Calculated properties

When B2 AuMg [Pm-3m] (+3.6% uniaxial strain along [001]) is calculated with SCAN, the volume is 17 Å³ per atom. As measured, unstrained AuMg (Pm-3m) has a volume of 17.31 Å³/atom (diffraction).
We ran RPBE on a sheet of Mo2SeTe3 (+1% uniaxial strain in its plane, at right angles to a shortest lattice vector) and found that its theoretical band gap is 1.2 eV.
We ran MACE-MPA-0 (machine-learned potential) on Fe2Au3 [I4/mmm] and found that its shear modulus (Hill average) is 41.15 GPa, its Young's modulus (Hill average) is 112.6 GPa, its elastic constant C11 is 201.8 GPa, its elastic constant C12 is 106.3 GPa, its elastic constant C13 is 122.0 GPa and its elastic constant C33 is 171.9 GPa.
When orthorhombic NbTi2N3 [#71] (+2.25% biaxial strain in the (001) plane) is calculated with r²SCAN, the density of states within about 0.2 eV of the Fermi level is 0.420 states/eV per atom, the energy relative to the unstrained cell is 16.90 meV/atom and the mean in-plane stress, positive in tension is 12.07 GPa.
We ran PBEsol on tetragonal Co8GeN [#111] (remark: doubtful) and found that its net moment is 0.8 μB per atom.
We ran PBE on orthorhombic ordered InP0.25Sb0.75 [#25] and found that its theoretical band gap is 0.0 eV.
We ran MACE-MPA-0+D3(BJ) (machine-learned potential) on trigonal ordered AlTe0.5Se0.25S0.25 [#156] and found that its elastic constant C44 is 10.10 GPa and its Poisson's ratio (Hill average) is 0.268.
We ran HSE06 on hexagonal HgGeS2 [#187] and found that its theoretical band gap is 0.0 eV.
When orthorhombic TiB (titanium monoboride) [#62] is calculated with PBE, the density of states within about 0.2 eV of the Fermi level is 0.499 states/eV per atom.
When trigonal NbWSe2Te2 [#156] is calculated with optB88-vdW, the volume is 25 Å³ per atom.
When hexagonal FeScGe [#189] (-1% biaxial strain in the (10-10) plane) is calculated with LDA, the net moment is 0.5 μB per atom.
When YMn3Ta3Ge6 [P6mm] is calculated with PET-OMat-S (machine-learned potential), the elastic constant C44 is 76.73 GPa, the Poisson's ratio (Hill average) is 0.237, the longitudinal speed of sound in a polycrystal is 4.968 km/s, the transverse speed of sound in a polycrystal is 2.916 km/s and the elastic Debye temperature is 375.8 K.
We ran AM05 on rutile germanium dioxide and found that its volume is 10 Å³ per atom. Experimentally, it has a volume of 9.23 Å³/atom (diffraction).
We ran LDA on tetragonal ordered Ba0.5Sr0.5Hf0.5Zr0.5O3 [#131] (remark: doubtful: it includes the strain energy of another functional's geometry) and found that its energy relative to the P4/nmm order is 1.962 meV/atom.
When trigonal InNiCo [#156] (+1% biaxial strain in the (0001) plane) is calculated with LDA, the density of states within about 0.2 eV of the Fermi level is 1.155 states/eV per atom, the spin polarisation near the Fermi level is -47.89 % and the largest spin moment on one atom is 0.997 μB.
We ran LDA on ReBiO4 [Cmcm] and found that its lattice constant a is 3.831 Å, its lattice constant b is 14.96 Å, its lattice constant c is 5.468 Å, its density is 9.731 g/cm³, its mean distance to the nearest neighbour is 1.987 Å and its shortest distance from Re to its first shell of neighbours is 1.859 Å. Measurements on ReBiO4 (Cmcm) find a = 3.839, b = 14.914, c = 5.534 Å (diffraction, on the paper's own axes).
We ran r²SCAN on LiInOTe [Pmm2] (-0.75% biaxial strain in the (001) plane) (remark: doubtful: it relaxed to a cell whose proportions differ from the given one's by over 8%; without LO-TO splitting) and found that its top optical phonon is 440 cm⁻¹.
When cubic AgZr [#221] is calculated with PBEsol, the density is 8.474 g/cm³, the mean distance to the nearest neighbour is 2.937 Å, the lattice constant a is 3.392 Å and the shortest distance from Ag to another atom is 2.937 Å.
We ran r²SCAN+rVV10 on tetragonal Fe2PCl [#99] (+1% uniaxial strain along [110]) and found that its density of states within about 0.2 eV of the Fermi level is 0.541 states/eV per atom, its mean Fermi velocity is 3.147 10⁵ m/s, its spin polarisation near the Fermi level is 2.65 % and its largest spin moment on one atom is 2.608 μB.
When monoclinic SnZnO2 [#6] is calculated with rev-vdW-DF2, the density is 5.880 g/cm³, the mean distance to the nearest neighbour is 2.025 Å, the lattice constant a is 3.530 Å, the lattice constant b is 3.417 Å, the lattice constant c is 5.213 Å and the β of the conventional cell is 104.0 °.
We ran MACE-MPA-0 (machine-learned potential) on VMo2CrN4 [P-6m2] (remark: without LO-TO splitting) and found that its top optical phonon is 562 cm⁻¹.
We ran PBEsol on cubic strontium titanate (+0.75% shear strain between [110] and [001]) (remark: doubtful) and found that its lowest optical phonon at the zone centre (negative if imaginary) is -77.96 cm⁻¹.
We ran PBE on HfRhGe [P-62m] (+1% uniaxial strain along [0001]) and found that its volume is 17 Å³ per atom.
When rhombohedral PbHgSTe [#160] is calculated with PBE, the volume is 34 Å³ per atom.
We ran PBEsol on hexagonal MoTiN2 [#187] (+1% biaxial strain in the (0001) plane) and found that its strain normal to the (0001) plane is -0.369 %.
When monoclinic SnNa4O3 [#9] (-2.4% biaxial strain in the (100) plane) is calculated with GLLB-SC, the mean electron mass is 1.46 electron masses.
We ran PET-OMAD-S (machine-learned potential) on La2Y2Si3 [P-6m2] (at 1.5 GPa) and found that its volume is 30 Å³ per atom.
We ran r²SCAN on hexagonal NbB2 (niobium diboride) [#191] (at 16 GPa) and found that its lattice constant a is 3.056 Å, its lattice constant c is 3.259 Å, its density is 7.216 g/cm³, its mean distance to the nearest neighbour is 1.977 Å and its mean distance from the Nb site to its 12 nearest neighbours is 2.402 Å. In the lab, NbB2 (C32, P6/mmm) at ambient pressure shows a = 3.09, c = 3.31 Å. In the lab, NbB2 (hexagonal, P6/mmm) at ambient pressure shows a density of 6.97 g/cm³.
We ran PBE on LaLuAl2O6 [Pmma] (Pmma order with 67% unlike pairs) and found that its volume is 11 Å³ per atom.
We ran PBEsol on Sr4BiSb [Cmcm] and found that its energy of formation is -0.8 eV per atom.
We ran LDA on Ge4S3Se5 [C2] (-1% biaxial strain in the (001) plane) and found that its volume is 24 Å³ per atom.
When Al [Fm-3m] (started as R-3m) is calculated with PET-MAD-S 1.6 (machine-learned potential), the shear modulus (Hill average) is 31.16 GPa, the Young's modulus (Hill average) is 83.15 GPa and the energy relative to the hcp structure is -48.34 meV/atom. Measurements on it find a shear modulus of 24.5 GPa and a Young's modulus of 70 GPa (bulk).